DFT results

Task: estimate the r2SCAN result for the Ti₄NbOs(10-1) surface in C2/m.
Answer: surface energy per unit area 2.12 J m⁻²

Q: What does r2SCAN give for Cd₈Zn₂₄OTe₃₁ in R3m?
A: The magnetic moment is 0.00 μB per atom.

Q: What does r2SCAN give for KPd₂As₂ in Pnma?
A: The ΔE_f is -0.42 eV/atom.

Task: estimate the r2SCAN result for Na₆(BO₄)(BO₃) in Pc.
Answer: depth of the in-gap state of the self-trapped hole 3.37 eV and self-trapping energy of the hole polaron 1.62 eV

Task: estimate the r²SCAN+U result for MnPt2O6 in Pnnm.
Answer: compression modulus 223 GPa

Task: estimate the r2SCAN result for B20 nickel monosilicide.
Answer: root mean square Fermi velocity 3.48 10⁵ m/s, plasma frequency for light polarized along a 2.87 eV, b-axis plasma frequency 2.87 eV and plasma frequency along the c axis 2.87 eV

Q: What does HSE06 give for MgGa₂SiAs₄ in I-42m?
A: The theoretical E_g^dir is 1.53 eV, the theoretical band gap including spin-orbit coupling is 1.45 eV, the density is 4.40 g/cc and the decomposition energy (negative if stable) is 14 meV atom⁻¹.

Experimentally, CuAlSe2 (I-42d) has a band gap of 2.74 eV (single crystal, 77 K, photoreflectance A exciton).
Q: What does HSE06 give for chalcopyrite CuAlSe2 in I-42d?
A: The theoretical energy band gap is 2.33 eV.

Q: What does r²SCAN+rVV10 give for a neutral vacant Ge site (Vac_{Ge}) in stannite Ag₂CdGeSe₄ (μ_Ge at the Ge-rich limit)?
A: The energy of formation is 3.29 eV.

Q: What does r2SCAN give for the (211) surface of BiPdTe in P213?
A: The surface energy per unit area is 0.60 J m⁻².

Q: What does HSE06 give for Sr₂IrTaO₆ in P2₁/c?
A: The theoretical E_g^dir is 3.18 eV and the theoretical band gap including spin-orbit coupling is 3.02 eV.

Q: What does r2SCAN give for PbGe₅O₁₂ in P-31m?
A: The density is 7.08 g/cc, the decomposition energy (negative if stable) is 64 meV atom⁻¹ and the cohesion energy is 4.75 eV/atom.

Q: What does r2SCAN give for MoRu₇ in P-6m2?
A: The volume is 13.7 Å^3/atom.

Q: What does r2SCAN give for Mg₂Au₃TaO₆ in C2/m?
A: The magnetic moment is 0.00 μB per atom.

Task: estimate the HSE06 result for LiGdHg₇Zn₇Se₈S₈ in Cm.
Answer: theoretical E_g^dir 1.34 eV

Task: estimate the r²SCAN+U result for RbLaF₄ in R-3m.
Answer: ΔE_f -3.98 eV/atom

Task: estimate the r2SCAN result for Y₂Ti(AsF₆)₄F₆ in C2/m.
Answer: volume 14.3 Å^3/atom

Task: estimate the r²SCAN+rVV10 result for the ordered Ba₀.₂Sr₀.₈O(10-14) surface in R-3m.
Answer: ionisation potential from a semi-local functional 2.68 eV and semi-local DFT electron affinity (EA) -0.72 eV

Q: What does r2SCAN give for the (010) surface of LaNiInH2 in Amm2 (no spin)?
A: The surface energy per unit area is 0.90 J m⁻².

Q: What does r2SCAN give for BaNiAl₄Si₂ in R-3m?
A: The density is 3.65 g/cc, the cohesion energy is 4.17 eV/atom and the electronic density of states at the Fermi level N(E_F) is 0.37 per eV per atom.

Q: What does r²SCAN+rVV10 give for ordered Mg₀.₈Zn₀.₂Se in R3m?
A: The volume is 25.3 Å^3/atom.

Task: estimate the r²SCANh result for Mg₁₁RuW₁₂O₄₈ in C2.
Answer: theoretical band gap including spin-orbit coupling 1.86 eV, density 7.10 g/cc and decomposition energy (negative if stable) 9 meV atom⁻¹

Q: What does r2SCAN give for Sc₄AsSe₃ in I4/mmm?
A: The ΔE_f is -1.79 eV/atom.

Q: What does r²SCAN+rVV10 give for the PtAg₂(021) surface in Cmcm?
A: The work function Φ is 4.49 eV.

Q: What does HSE06 give for Sr₂MgO₂Cl₂ in I4/mmm?
A: The theoretical E_g^dir is 5.59 eV.

Q: What does HSE06 give for Sr₈PbZn₁₅O₂₄ in Pmm2?
A: The theoretical energy band gap is 2.23 eV.

Task: estimate the r²SCAN+rVV10 result for the Er₂RhSi₃(10-12) surface in P6₃/mmc.
Answer: surface energy per unit area 1.87 J m⁻²

In the lab, Si3N4 (P63/m) shows a volume of 10.39 Å³/atom (150 K, diffraction).
Q: What does r2SCAN give for silicon nitride (Si₃N₄) in C2/m?
A: The volume is 12.0 Å^3/atom.

Task: estimate the r²SCAN+rVV10 result for Sr₃In₂O₅Cl₂ in Cmc2₁.
Answer: magnetic moment 0.00 μB per atom

Task: estimate the r2SCAN result for KTi3C2O2 in R-3m.
Answer: magnetic moment 0.00 μB per atom

Task: estimate the r2SCAN result for BaLaScOsSiO₃ in P4/nmm.
Answer: magnetic moment 0.00 μB per atom

Q: What does r2SCAN give for K4Hf3Ti9N16 in P4mm?
A: The G-modulus is 84 GPa and the Young's modulus of elasticity is 218 GPa.